Compound & Space group & Case & Functional & Remark & Result & measured \\
\hline
tetragonal lithium sodium oxide LiNaO & P4/nmm, No. 129 & - & MACE-MPA-0 (machine-learned potential) & - & average volume per atom 10.5 A^3/atom & - \\
cubic lanthanum yttrium aluminum oxide La3YAl4O12 & Im-3m, No. 229 & - & PBEsol & - & calculated direct gap Eg,dir 3.333 eV & - \\
cubic cesium strontium bromide CsSrBr3 & Pm-3m, No. 221 & lattice fixed to that of CsCaBr3 & PBEsol & - & mean electronic dielectric constant ε∞ 3.151; polarization-averaged long-wavelength refractive index 1.775; optical anisotropy Δn (ne − no) 0.000 & - \\
Ba2AuSbS4 & Pmmm & - & PET-OMat-S (machine-learned potential) & - & average volume per atom 29.7 A^3/atom & - \\
tetragonal barium tin lead oxide Ba2SnPbO6 & P4/mmm, No. 123 & ordered, space group P4/mmm, 67% unlike pairs & r2SCAN & - & average volume per atom 15.0 A^3/atom & - \\
triclinic K2ClBr & P-1, No. 2 & - & SevenNet-0+D3(BJ) (machine-learned potential) & - & average volume per atom 32.9 A^3/atom & - \\
Ni4AuCuSn2 & R-3m & +4.5% biaxial strain in the (0001) plane & LDA & - & calculated electronic band gap 0.00 eV & - \\
rhombohedral Ag-Cu-Ga compound AgCuGa & R3m, No. 160 & - & LAK & doubtful & electronic DOS in a window of about ±0.2 eV centered on the Fermi energy 0.287 states/eV per atom & - \\
NaAsSe2 & R-3m & - & HSE03 & - & calculated direct gap Eg,dir 1.694 eV & NaAsSe2 (Pc): optical gap 1.87 eV (roughly, from a Tauc plot that assumes a direct gap, at room temperature, by diffuse reflectance, on a powder) \\
orthorhombic Fe-Co-Ni compound Fe5Co3Ni2 & Cmmm, No. 65 & - & EAM (force field) & doubtful: it relaxed to a cell whose proportions differ from the given one's by over 8% & incompressibility 163 GPa & - \\
TlCl & Cmcm & - & r²SCAN+rVV10 & - & average volume per atom 29.4 A^3/atom & TlCl (Pm-3m): volume 29.68 Å³/atom (diffraction) \\
ThZn2 & P6/mmm & on the lattice of ThNi2 & PBEsol & doubtful & average Fermi velocity 3.684 10⁵ m/s & - \\
AlNbC2 & P63mc & - & r2SCAN & - & calculated direct gap Eg,dir 1.417 eV & - \\
cubic Ni-Ru compound NiRu & Pm-3m, No. 221 & at 1.5 GPa & r2SCAN & - & average volume per atom 12.0 A^3/atom & - \\
rhombohedral nickel tungsten oxide Ni3WO6 & R3, No. 146 & - & PBE+U & - & largest single-site spin moment (m_max) 1.776 Bohr magnetons & - \\
trigonal W2Mo2Se7Te & P3m1, No. 156 & - & PBE+D3(BJ) & - & reciprocal of the direction-averaged inverse hole effective mass 1.284 m_0 & - \\
trigonal Ag-In compound AgIn & P-3m1, No. 164 & (0001)-plane biaxial strain: +3%, cell clamped out of plane & r²SCAN+SOC & doubtful: the k-mesh, or the interpolation on it, may be too coarse & electronic DOS in a window of about ±0.2 eV centered on the Fermi energy 0.369 states/eV per atom; average Fermi velocity 9.472 10⁵ m/s & - \\
MoReSn2S8 & P3m1 & -2% biaxial strain in the (0001) plane & PBE+D3(BJ) & - & lattice parameter along the a axis 3.325 Å; unit-cell edge length c 23.74 Å; density 5.669 g/cc; average nearest-neighbour interatomic distance 2.477 Å; smallest first-neighbour distance of molybdenum 2.440 Å; longest Mo bond length in the first coordination shell 2.444 Å & - \\
Ti2GeO2 & - & atomically thin sheet & PBEsol & - & average nearest-neighbour interatomic distance 1.975 Å; geometric thickness (center to center of the outermost atoms) 6.257 Å; lattice parameter along the a axis 3.076 Å; average nearest-neighbor distance at the 2-coordinate Ti site 1.798 Å & - \\
Sb2FeAlO6 & C2/m & - & LAK & - & electronic DOS in a window of about ±0.2 eV centered on the Fermi energy 0.259 states/eV per atom; spin polarization near the Fermi level -57.85 % & - \\
monoclinic HfSi7C8 & Pm, No. 6 & - & optB86b-vdW & - & calculated direct gap Eg,dir 1.839 eV & - \\
rhombohedral ZrSi5N8 & R-3m, No. 166 & - & GFN1-xTB (tight binding) & - & incompressibility 227 GPa & - \\
rhombohedral yttrium scandium nitride Y2Sc5N7 & R-3m, No. 166 & (0001)-plane biaxial strain: -2.25%, cell clamped out of plane & PET-OMAD-S (machine-learned potential) & - & E_strain 19.17 meV atom⁻¹; average in-plane stress (σxx + σyy)/2 (tensile > 0) -11.89 GPa & - \\
TaNb2C3 & R32 & -1.5% uniaxial strain along [0001] & PBEsol & - & lowest optical-branch frequency at the BZ center (negative for an imaginary mode) 161.0 cm^-1 & - \\
HfZrTiN3 & P3m1 & +0.5% biaxial strain in the (0001) plane & PET-OMat-S (machine-learned potential) & - & E_strain 0.725 meV atom⁻¹; average in-plane stress (σxx + σyy)/2 (tensile > 0) 2.075 GPa & - \\
trigonal Cs4BiSbCl12 & P-3m1, No. 164 & - & MACE-MPA-0 (machine-learned potential) & - & average volume per atom 40.6 A^3/atom & - \\
cubic LaTiO3 & Pm-3m & -2.4% biaxial strain in the (001) plane & PBEsol & - & calculated electronic band gap 0.00 eV & unstrained LaTiO3 (orthorhombic perovskite, Pnma): band gap 0.2 eV (Mott gap) \\
tetragonal Li4ZrTiSi2O10 & P4mm, No. 99 & ε_biax = -2.4% in the (001) plane & PET-OMat-S (machine-learned potential) & - & E_strain 7.619 meV atom⁻¹; average in-plane stress (σxx + σyy)/2 (tensile > 0) -4.851 GPa & - \\
layered LiTiO2 & - & uniaxially strained by +1.6% along [1-100] & PBE & - & average volume per atom 9.3 A^3/atom & - \\
tetragonal beryllium magnesium oxide Be3MgO4 & I-42m, No. 121 & ε_biax = -0.5% in the (100) plane & PBE0 & - & calculated electronic band gap 8.49 eV & - \\
cubic Fe & Fm-3m, No. 225 & - & LAK & doubtful & density of states at the Fermi level 1.675 states/eV per atom; average Fermi velocity 3.606 10⁵ m/s & - \\
monoclinic Ga6P5As & Cm, No. 8 & - & GFN1-xTB (tight binding) & - & lowest optical-branch frequency at the BZ center (negative for an imaginary mode) 62.99 cm^-1 & - \\